First-principles data

CsHoZnTe₃ [Cmcm, No. 63] (structure relaxed with r2SCAN+rVV10) was studied in r2SCANh (remark: 4f levels left out), where its computed minimum direct band gap equals 2.23 eV. In experiments on it, the band gap is 2.12 eV (orthorhombic, approximate). Within PBEsol-1/2, CsB3O5 [P212121] (on the r2SCAN structure) is found to have a computed minimum direct band gap of 8.78 eV. When CsB3O5 (P212121) is measured, the optical gap is 7.42 eV (absorption edge). huntite-type GdFe₃(BO₃)₄ was studied in BEEF-vdW, where its computed minimum direct band gap equals 1.18 eV. monoclinic TlGaSe₂ (structure relaxed with r2SCAN+rVV10) was studied in G0W0 from r2SCAN, where its computed minimum direct band gap equals 2.40 eV. Within PBEsol-1/2, Bi₂I₄O₁₃ [P2₁2₁2₁, No. 19] (based on the r2SCAN crystal structure) is found to have a computed minimum direct band gap of 4.29 eV. Na₂Be₄(B₂O₅)(BO₃)₂ [P1, No. 1] was studied in PBE, where its computed minimum direct band gap equals 4.97 eV. Within SCAN, BaLa2In2Se7 [Pbam] is found to have a computed minimum direct band gap of 1.16 eV. Ba2YInTe5 [Cmc21] was studied in vdW-DF-cx, where its computed minimum direct band gap equals 0.60 eV. Experiment gives it a band gap of 1.36 eV (powder, diffuse reflectance).